Calculated properties

According to DFT (r2SCAN), Li2MnPtO6 (#5) has a local magnetic moment on Mn of 2.34 Bohr magnetons and a local magnetic moment on Pt of -0.47 Bohr magnetons.

At the DFT (r2SCAN) level, YMg3Ag2 (#194) shows a Bader partial charge averaged over Y sites of 1.56 e, a Bader partial charge averaged over Mg sites of 1.31 e and a Bader partial charge averaged over Ag sites of -2.74 e.

According to DFT (r2SCAN), Sn (I41/amd) (remark: elastically unstable) has an elastic constant C11 of 72.6 GPa, an elastic constant C12 of 40.4 GPa, an elastic constant C13 of 33.6 GPa, an elastic constant C33 of 93.3 GPa, an elastic constant C44 of -14.8 GPa and an elastic constant C66 of 39.9 GPa.

At the r²SCAN+U level, BiWO4 (#63) shows a charge-current spin polarization Pj of 100 %.

At the DFT (r2SCAN) level, CaLa2Pt9 (#166) shows a reflectance at 450 nm of 51 %, a reflectance at 550 nm of 56 %, a reflectance at 633 nm of 59 % and a reflectance at 650 nm of 59 %.

According to DFT (r2SCAN), Y4MgIr (#216) has a computed band gap in the presence of spin-orbit coupling of 0.00 eV.

At the DFT (r2SCAN) level, BaTiS3 (#9) shows a hole effective mass at 20° from [101] of 2.4 m_e and a hole effective mass perpendicular to that direction of 0.74 m_e.

According to DFT (r2SCAN), SrAgAl2 (#160) has an imaginary part of the interband dielectric function at 0.5 eV of 21, an imaginary part of the interband dielectric function at 0.75 eV of 14, an imaginary part of the interband dielectric function at 1 eV of 20, an imaginary part of the interband dielectric function at 1.25 eV of 34, an imaginary part of the interband dielectric function at 1.5 eV of 17 and an imaginary part of the interband dielectric function at 2 eV of 9.8.

According to DFT (r2SCAN), NbWMo2 (#225) has a Bader partial charge averaged over Nb sites of 0.75 e, a Bader partial charge averaged over W sites of -0.31 e and a Bader partial charge averaged over Mo sites of -0.22 e.

At the DFT (r2SCAN) level, the Mössbauer hyperfine parameters of 193Ir in MgIr4 (#87) shows an Ir isomer shift relative to Ir metal of 0.23 mm/s.

At the hybrid DFT (HSE06) level, Ba2Mn2O5 (Imma) shows a computed energy band gap of 0.0 eV.

At the r²SCAN+rVV10 level, C22H30N4O2 (#2) shows a ⟨V_Bader⟩(C) of 9.4 Å^3, a ⟨V_Bader⟩(H) of 6.2 Å^3, a ⟨V_Bader⟩(O) of 17.3 Å^3 and a ⟨V_Bader⟩(N) of 12.1 Å^3.

According to r²SCAN+U, K2AgPuCl6 (#14) has a magnetic moment of 0.5 Bohr magnetons per atom.

At the DFT (r2SCAN) level, Zr5Ga2Sn2 (#64) shows a formation enthalpy of -0.6 eV/atom.

At the DFT (r2SCAN) level, NaPaN2 (R-3m) shows a volume of 16 Å^3/atom.

According to DFT (r2SCAN), MgPt7Sb2 (#139) has a density of states at the Fermi level with spin-orbit coupling of 0.46 per eV per atom.

According to DFT (r2SCAN), Ac2MnScS6 (#14) has a formation enthalpy of -2.1 eV/atom.

According to DFT (r2SCAN), Zr5Sb3Se (P63/mcm) has an imaginary part of the interband dielectric function at 3 eV of 12 and an imaginary part of the interband dielectric function at 5 eV of 12.

At the DFT (r2SCAN) level, TiTa3Co2 (#42) shows an absorption cross section per unit volume of a small sphere in water from 400 to 700 nm of 11 μm²/μm³ and an absorption cross section per unit volume of a small sphere in water from 700 to 1350 nm of 3.7 μm²/μm³.

At the DFT (r2SCAN) level, CaLa3In12 (#123) shows a (ρλ)_max (worst transport axis) of 15.0 ×10⁻¹⁶ Ω m².

According to r²SCAN+U, Co2Fe3Cr(PO4)6 (#146) has a volume of 12 Å^3/atom.

At the DFT (r2SCAN) level, LaLu3S6 (#11) shows a Bader partial charge averaged over La sites of 1.92 e, a Bader partial charge averaged over Lu sites of 2.01 e and a Bader partial charge averaged over S sites of -1.32 e.

According to r²SCAN+rVV10, K3GaTe3 (P21/c) has an effective hole mass along a direction tilted 4° from the c axis of 1.4 m_e, a hole effective mass along [010] of 2.0 m_e and a hole effective mass at 4° from the normal to the bc plane of 8.1 m_e.

According to DFT (r2SCAN), TiVMnFe (#99) has a ⟨V_Bader⟩(Ti) of 10.4 Å^3, a ⟨V_Bader⟩(V) of 11.2 Å^3, a ⟨V_Bader⟩(Mn) of 15.8 Å^3 and a ⟨V_Bader⟩(Fe) of 15.9 Å^3.

At the DFT (r2SCAN) level, LaPd2Sn2 (#129) shows a formation enthalpy of -0.9 eV/atom.

According to DFT (r2SCAN), Ni3ZnB2 (#12) has a Drude plasma frequency of 3.76 eV, a vF,rms of 3.98 ×10⁵ m/s, a ρλ of 14.9 ×10⁻¹⁶ Ω m², an ωp,min of 3.11 eV, a highest plasma frequency ωp in any direction of 4.34 eV and a resistivity–mean free path product along the best axis of 11.3 ×10⁻¹⁶ Ω m².

At the r²SCAN+U level, CoNb2O6 (#136) shows a volume of 11 Å^3/atom. When CoNb2O6 (Pbcn) is measured, the volume is 11.32 Å³/atom (diffraction).

At the DFT (r2SCAN) level, Y5Mn2C7 (#65) shows an Y 4d projected DOS at the Fermi level (states/eV per Y atom) of 0.16, a Mn 3d projected DOS at the Fermi level (states/eV per Mn atom) of 0.32 and a C 2p projected DOS at the Fermi level (states/eV per C atom) of 0.070.

According to r²SCAN+rVV10, C11H8Fe2O8S3 (#2) has a computed energy band gap of 2.4 eV.

According to DFT (r2SCAN), Gd2Ir3Ge5 (#72) has an abs(m_spin) on Gd (SOC) of 7.03 Bohr magnetons.

At the DFT (r2SCAN) level, Sr2La6Cu3IrO16 (#12) shows a hull distance of 38 meV atom⁻¹, a cohesion energy of 5.94 eV/atom, a crystal density of 7.11 g/cm³ and a formation energy with SOC of -2.677 eV/atom.

According to r²SCAN+U, ordered PuBr0.5Cl2.5 (#6) has a magnetic moment of 1.2 Bohr magnetons per atom.